lonsdaleite-type tin / rSCAN / computed electronic band gap: 0.00 eV; vs measured: Sn (α): band gap 0.0 eV (0 K, direct)
Zn3MgO (Pm-3m) / hybrid DFT (HSE06) / computed electronic band gap: 0.00 eV
MgHgTe2 (Fdd2) / hybrid DFT (HSE06) / computed electronic band gap: 1.58 eV
LiGeBiSe3 (P3m1), P3m1 order with 50% unlike pairs / MS1 / computed electronic band gap: 1.28 eV
rock-salt aluminum nitride, uniaxial [110] strain of -1% / DFT (LDA) / computed electronic band gap: 4.76 eV; vs measured: unstrained AlN (2H, P63mc): band gap 6.2 eV (direct)
Cd2Hg4S3Se3 (Cm), biaxially strained by -1.6% in the (100) plane / N12 / computed electronic band gap: 0.00 eV
Ag (silver) (Fm-3m), biaxially strained by +0.75% in the (110) plane / MS-B86bl / computed electronic band gap: 0.00 eV; vs measured: unstrained Ag (Fm-3m): band gap 0 eV (a metal, no gap)
Ti2NbSiGe5 (C2), at 8 GPa / HSE03 / computed electronic band gap: 0.00 eV
Pt2NiTi3 (R3m) / optB86b-vdW / computed electronic band gap: 0.00 eV
NaLiTa2O6 (R3), R3 site ordering, fraction of unlike pairs = 50% / HISS / computed electronic band gap: 4.09 eV
FeCo2Ga (Fm-3m), +1.6% biaxial strain in the (001) plane / r²SCAN+SOC / computed electronic band gap: 0.00 eV; vs measured: unstrained FeCo2Ga (Fm-3m): band gap 0 eV (metallic, no gap)
V5RuGe2 (P-4m2), uniaxial [100] strain of -2.4% / HSE03 / computed electronic band gap: 0.00 eV
MgLi2SnS4 (I-42m) / DFT (PBEsol) / computed electronic band gap: 2.20 eV
ZnSe (zinc selenide) (P63mc) / TASK / computed electronic band gap: 2.96 eV; vs measured: ZnSe (F-43m): band gap 2.58 eV (298 K)
Cd5BeS5Se (Cm) / HSE06@PBE / computed electronic band gap: 2.08 eV
alpha-oxygen (C2/m), uniaxial [010] strain of +2% / r²SCAN+rVV10 / computed electronic band gap: 2.53 eV